First-principles data

LDA gives an ultrathin sheet of TaIrTe$_{4}$ (tantalum iridium tetratelluride) (space group Pmn2$_{1}$, orthorhombic) (2 ML) a work function of 4.45 eV. HSE06@PBE predicts that α-NaFeO2-type potassium bismuth disulfide(11$\bar{2}$0) (film thickness 8.3 Å) has a computed E$_{g}$ of 2.72 eV. Experiment gives KBiS2 (R-3m) an optical gap of 1.55 eV (at room temperature, by diffuse reflectance, on a powder). PBE gives fluorite-type PtSn$_{2}$(1 1 1) (film thickness 7.6 Å) a work function of 4.24 eV. r2SCAN predicts that a thin film exposing the (010) face of KO$_{3}$Cl (roughly 11 Å in thickness, outermost O sites occupied by Se) has an IP of 6.18 eV. MACE-MPA-0 (machine-learned potential) predicts that the (0 1 0) face of Au$_{2}$S$_{3}$ (digold trisulfide) (space group Fdd2, orthorhombic) (film thickness 7.2 Å) has a surface energy σ of 0.38 J/m^2. HSE06+D3(BJ) predicts that 3C-carborundum(1 1 0) (space group F$\bar{4}$3m, cubic) (H-terminated 12.3 Å slab) has a computed smallest direct gap of 2.756 eV. Experiment gives bulk SiC (3C, F-43m) a smallest direct gap of 6.0 eV (298 K). PBEsol gives GeSiCSn(11$\bar{2}$0) (space group P3m1, trigonal) (film thickness 3.7 Å) a surface energy σ of 0.85 J/m^2. PBE predicts that the (010) surface of CoPtGeSi (space group Pmc21) (18.1 Å film) has a density of states N(E) averaged over approximately E$_{F}$ ± 0.2 eV of 0.323 states/eV per atom. PBEsol predicts that W$_{2}$Mo$_{3}$(1 0 0) (space group C2/m, monoclinic) (film thickness 10.5 Å) has a surface energy σ of 3.61 J/m^2. PET-MAD-S 1.6 (machine-learned potential) predicts that InGaB$_{2}$Sb$_{4}$ (space group Cm, monoclinic) has an aggregate shear-wave velocity V$_{S}$ of 2.498 km s⁻¹ and a Debye temperature Θ$_{D}$ from the average sound velocity of 284.8 K. TPSS gives AlIn (space group P4/mmm) (remark: doubtful) a density of states N(E) averaged over approximately E$_{F}$ ± 0.4 eV of 0.431 states/eV per atom. SCAN gives Sc$_{3}$Al$_{2}$N$_{5}$(0 0 1) (space group Immm, orthorhombic) (film thickness 15.2 Å) an IP of 3.17 eV. MACE-MPA-0 (machine-learned potential) gives AuAgAl (space group R3m, rhombohedral) a mean atomic volume of 17.4 Å³ per atom. PBEsol predicts that Fe substituting for Ir in Ru$_{3}$Ir (space group P$\bar{3}$m1, trigonal) (with 25% iron) has a total spin moment m$_{s}$ of the cell of 1.363 μB and a largest on-site spin moment of 1.691 μB. PBE gives the (0001) face of K$_{3}$P (tripotassium phosphide) (space group P6$_{3}$/mmc, hexagonal) (film thickness 10.1 Å) a CBM depth below vacuum of 1.84 eV. PBEsol gives neutral O at an interstitial site in Cs$_{3}$HF$_{2}$ (space group Immm, orthorhombic) (supercell of 30 atoms) a largest host-atom relaxation distance of 0.940 Å. PBE+D3(BJ) predicts that an ultrathin sheet of MoSTe (space group R3m, rhombohedral) (2 ML) has a mean distance to the closest neighbouring atom of 2.516 Å, a distance between the outermost atomic planes of 9.745 Å and a mean interlayer distance of 6.358 Å. PBEsol gives a neutral Cs vacancy in CsOs$_{2}$O$_{6}$ (space group I4$_{1}$/amd, tetragonal) (supercell of 36 atoms) an average outward displacement of the defect's nearest neighbors of 0.055 Å and a largest host-atom relaxation distance of 0.159 Å. LDA gives Si substituting for Al in GaAl$_{2}$As$_{3}$ (space group Immm, orthorhombic) (with 10% silicon) a density of states N(E) averaged over approximately E$_{F}$ ± 0.4 eV of 0.422 states/eV per atom. HSEsol gives SnGe$_{5}$(0 0 1) (space group C2/m, monoclinic) (H-terminated 10.7 Å slab) a computed smallest direct gap of 1.185 eV. revTPSS gives an ultrathin sheet of 2H-stannic sulfide (layer count 1) a computed smallest direct gap of 1.948 eV. In experiments on bulk SnS2 (CdI2 type (C6), P-3m1), the smallest direct gap is 2.88 eV (direct transition, optical absorption). PET-OMAD-S (machine-learned potential) gives Nb$_{3}$Te$_{4}$(0001) (space group P6$_{3}$/m, hexagonal) (film thickness 9.1 Å) a surface energy σ of 0.89 J/m^2. PET-OMAD-S (machine-learned potential) gives a neutral H interstitial in Cd4Zn2S5Se (space group P1) (24-atom cell, from the pure elements) an E$_{f}$ of 1.34 eV. r2SCAN predicts that YCu2Er (space group Fm-3m) has a total magnetic moment per atom of 0.73 μB per atom.